Simulation summary

PBEsol run on Ga5AlN2As4 [P3m1] finished: single-crystal elastic constant C44 = 38.37 GPa, ν_VRH = 0.310, calculated Vickers hardness (empirical relation) = 5.430 GPa, polycrystalline P-wave velocity = 5.016 km/s, transverse wave speed c_T in a polycrystalline solid = 2.631 km/s, Debye temperature Θ_D from the average sound velocity = 329.9 K
PET-OMAD-S (machine-learned potential) run on HfWC [P31m] finished: single-crystal elastic constant C44 = 140.8 GPa, ν_VRH = 0.271, polycrystalline P-wave velocity = 5.276 km/s, transverse wave speed c_T in a polycrystalline solid = 2.955 km/s, Debye temperature Θ_D from the average sound velocity = 408.2 K
MACE-MPA-0 (machine-learned potential) run on Sr4PbTe5 [I4/m] finished: single-crystal elastic constant C44 = 15.40 GPa, ν_VRH = 0.246, polycrystalline P-wave velocity = 3.495 km/s, transverse wave speed c_T in a polycrystalline solid = 2.028 km/s, Debye temperature Θ_D from the average sound velocity = 200.4 K
Stillinger-Weber (force field) run on Zn4SSe2Te [I-42m] finished: single-crystal elastic constant C44 = 41.05 GPa, ν_VRH = 0.308, polycrystalline P-wave velocity = 4.860 km/s, transverse wave speed c_T in a polycrystalline solid = 2.561 km/s, Debye temperature Θ_D from the average sound velocity = 297.5 K
HSE06 run on SrYB2O6 [R-3] finished: single-crystal elastic constant C44 = 34.62 GPa, ν_VRH = 0.328, polycrystalline P-wave velocity = 6.053 km/s, transverse wave speed c_T in a polycrystalline solid = 3.062 km/s, Debye temperature Θ_D from the average sound velocity = 430.7 K
PET-OMAD-S (machine-learned potential) run on Y2In3Ga3N8 [P3m1] finished: single-crystal elastic constant C44 = 28.02 GPa, ν_VRH = 0.356, polycrystalline P-wave velocity = 5.643 km/s, transverse wave speed c_T in a polycrystalline solid = 2.670 km/s, Debye temperature Θ_D from the average sound velocity = 366.6 K
MACE-MPA-0 (machine-learned potential) run on K3TaSeTe3 [R3m] finished: single-crystal elastic constant C44 = 6.36 GPa, ν_VRH = 0.324, polycrystalline P-wave velocity = 2.333 km/s, transverse wave speed c_T in a polycrystalline solid = 1.191 km/s, Debye temperature Θ_D from the average sound velocity = 116.5 K
PBEsol run on RbCdAs [P4/nmm] finished: single-crystal elastic constant C44 = 11.10 GPa, ν_VRH = 0.250, polycrystalline P-wave velocity = 2.941 km/s, transverse wave speed c_T in a polycrystalline solid = 1.698 km/s, Debye temperature Θ_D from the average sound velocity = 183.3 K
MACE-MPA-0 (machine-learned potential) run on ZnHg5S2Te4 [P3m1] finished: single-crystal elastic constant C44 = 13.06 GPa, ν_VRH = 0.325, polycrystalline P-wave velocity = 2.898 km/s, transverse wave speed c_T in a polycrystalline solid = 1.474 km/s, Debye temperature Θ_D from the average sound velocity = 154.2 K
PET-OMat-S (machine-learned potential) run on MgMoAu2 [P4/mmm] finished: single-crystal elastic constant C44 = 79.67 GPa, ν_VRH = 0.359, polycrystalline P-wave velocity = 3.759 km/s, transverse wave speed c_T in a polycrystalline solid = 1.760 km/s, Debye temperature Θ_D from the average sound velocity = 229.2 K
PET-OMat-S (machine-learned potential) run on GaAl4As4Sb [I-4m2] finished: single-crystal elastic constant C44 = 46.15 GPa, ν_VRH = 0.254, calculated Vickers hardness (empirical relation) = 5.464 GPa, polycrystalline P-wave velocity = 5.236 km/s, transverse wave speed c_T in a polycrystalline solid = 3.007 km/s, Debye temperature Θ_D from the average sound velocity = 340.7 K
PBEsol run on Mg2CdHg4Te7 [R3m] finished: single-crystal elastic constant C44 = 11.16 GPa, ν_VRH = 0.353, polycrystalline P-wave velocity = 2.979 km/s, transverse wave speed c_T in a polycrystalline solid = 1.421 km/s, Debye temperature Θ_D from the average sound velocity = 146.7 K
PET-OMat-S (machine-learned potential) run on Be2Zn3S2Se3 [R3m] finished: single-crystal elastic constant C44 = 31.18 GPa, ν_VRH = 0.275, polycrystalline P-wave velocity = 5.115 km/s, transverse wave speed c_T in a polycrystalline solid = 2.848 km/s, Debye temperature Θ_D from the average sound velocity = 349.1 K
SevenNet-l3i5 (machine-learned potential) run on Ti4Cr [I4/m] finished: single-crystal elastic constant C44 = 0.89 GPa, ν_VRH = 0.467, polycrystalline P-wave velocity = 4.821 km/s, transverse wave speed c_T in a polycrystalline solid = 1.194 km/s, Debye temperature Θ_D from the average sound velocity = 161.4 K
PET-OMat-S (machine-learned potential) run on Au2ZnSiTe4 [I-4] finished: single-crystal elastic constant C44 = 26.62 GPa, ν_VRH = 0.312, polycrystalline P-wave velocity = 3.222 km/s, transverse wave speed c_T in a polycrystalline solid = 1.683 km/s, Debye temperature Θ_D from the average sound velocity = 180.2 K
LDA run on copper indium diselenide (CuInSe2) [P3m1] finished: single-crystal elastic constant C44 = 13.68 GPa, ν_VRH = 0.361, polycrystalline P-wave velocity = 3.927 km/s, transverse wave speed c_T in a polycrystalline solid = 1.833 km/s, Debye temperature Θ_D from the average sound velocity = 214.2 K; vs experiment: CuInSe2 (I-42d): Poisson's ratio 0.35 (polycrystal, 295 K, from pulse-echo speeds of sound); CuInSe2 (chalcopyrite, I-42d): Debye temperature 222 K (calorimetric, 0 K value, low-temperature specific heat); CuInSe2 (diamond-like, I-42d): longitudinal speed of sound 3.77 km/s (literature experiment), transverse speed of sound 2.1 km/s (literature experiment)
MACE-MPA-0 (machine-learned potential) run on SrMgAuGa [R3m] finished: single-crystal elastic constant C44 = 14.20 GPa, ν_VRH = 0.248, polycrystalline P-wave velocity = 2.782 km/s, transverse wave speed c_T in a polycrystalline solid = 1.611 km/s, Debye temperature Θ_D from the average sound velocity = 179.2 K
PBEsol run on FeAsF6 [R-3] (remark: not the ground state) finished: single-crystal elastic constant C44 = 36.85 GPa, largest local magnetic moment (spin contribution) = 4.007 μ_B, ν_VRH = 0.002, polycrystalline P-wave velocity = 3.705 km/s, transverse wave speed c_T in a polycrystalline solid = 2.617 km/s, Debye temperature Θ_D from the average sound velocity = 350.4 K
PBEsol run on nickel diantimonide (NiSb2) [Fm-3m] finished: single-crystal elastic constant C44 = 11.61 GPa, ν_VRH = 0.385, polycrystalline P-wave velocity = 4.036 km/s, transverse wave speed c_T in a polycrystalline solid = 1.743 km/s, Debye temperature Θ_D from the average sound velocity = 212.5 K
MACE-MPA-0+D3(BJ) (machine-learned potential) run on LaBiO2Te [I4mm] finished: single-crystal elastic constant C44 = 17.69 GPa, ν_VRH = 0.324, polycrystalline P-wave velocity = 3.856 km/s, transverse wave speed c_T in a polycrystalline solid = 1.970 km/s, Debye temperature Θ_D from the average sound velocity = 238.5 K
PET-OMAD-S (machine-learned potential) run on InAlPAs [P3m1] finished: single-crystal elastic constant C44 = 27.00 GPa, ν_VRH = 0.289, calculated Vickers hardness (empirical relation) = 4.794 GPa, polycrystalline P-wave velocity = 5.008 km/s, transverse wave speed c_T in a polycrystalline solid = 2.729 km/s, Debye temperature Θ_D from the average sound velocity = 313.6 K
PBEsol run on CuGaGe [F-43m] finished: single-crystal elastic constant C44 = 30.69 GPa, isotropically averaged Drude plasma energy = 8.169 eV, orientation-averaged ρλ product = 8.637 10⁻¹⁶ Ω m², ν_VRH = 0.375, polycrystalline P-wave velocity = 4.266 km/s, transverse wave speed c_T in a polycrystalline solid = 1.908 km/s
PET-OMAD-S (machine-learned potential) run on SrMgNI [P63mc] finished: single-crystal elastic constant C44 = 20.94 GPa, ν_VRH = 0.280, polycrystalline P-wave velocity = 4.430 km/s, transverse wave speed c_T in a polycrystalline solid = 2.448 km/s, Debye temperature Θ_D from the average sound velocity = 293.1 K
MACE-MPA-0 (machine-learned potential) run on Ti2TaMo2 [R-3m] finished: single-crystal elastic constant C44 = 78.40 GPa, ν_VRH = 0.343, polycrystalline P-wave velocity = 5.418 km/s, transverse wave speed c_T in a polycrystalline solid = 2.649 km/s, Debye temperature Θ_D from the average sound velocity = 348.5 K
rVV10 run on Hf2PdTe3Se3 [R3] finished: single-crystal elastic constant C44 = 8.49 GPa, ν_VRH = 0.312
LDA run on Ba2AuP [Fm-3m] finished: single-crystal elastic constant C44 = 24.51 GPa, ν_VRH = 0.269, polycrystalline P-wave velocity = 3.389 km/s, transverse wave speed c_T in a polycrystalline solid = 1.906 km/s, Debye temperature Θ_D from the average sound velocity = 207.0 K
PET-MAD-S 1.6 (machine-learned potential) run on La3Mg2Ga [P-3m1] finished: single-crystal elastic constant C44 = 11.46 GPa, ν_VRH = 0.366, polycrystalline P-wave velocity = 3.222 km/s, transverse wave speed c_T in a polycrystalline solid = 1.483 km/s, Debye temperature Θ_D from the average sound velocity = 160.9 K
PET-MAD-S 1.6 (machine-learned potential) run on Pb2Cd2S3Se [R-3m] finished: single-crystal elastic constant C44 = 33.58 GPa, ν_VRH = 0.314, polycrystalline P-wave velocity = 3.757 km/s, transverse wave speed c_T in a polycrystalline solid = 1.958 km/s, Debye temperature Θ_D from the average sound velocity = 226.6 K
SevenNet-0 (machine-learned potential) run on CaAl3Zn [I4mm] finished: single-crystal elastic constant C44 = 21.83 GPa, ν_VRH = 0.355, polycrystalline P-wave velocity = 5.241 km/s, transverse wave speed c_T in a polycrystalline solid = 2.481 km/s, Debye temperature Θ_D from the average sound velocity = 304.7 K
MACE-MPA-0 (machine-learned potential) run on Ag5Y [P4/mmm] finished: single-crystal elastic constant C44 = 32.66 GPa, ν_VRH = 0.351
PBEsol run on Ca2AgCuAs2 [P-6m2] finished: single-crystal elastic constant C44 = 33.15 GPa, ν_VRH = 0.253, polycrystalline P-wave velocity = 4.631 km/s, transverse wave speed c_T in a polycrystalline solid = 2.663 km/s, Debye temperature Θ_D from the average sound velocity = 321.5 K
LDA run on CdHg2SeTe2 [I-4m2] finished: single-crystal elastic constant C44 = 19.91 GPa, ν_VRH = 0.367, polycrystalline P-wave velocity = 3.035 km/s, transverse wave speed c_T in a polycrystalline solid = 1.392 km/s, Debye temperature Θ_D from the average sound velocity = 147.4 K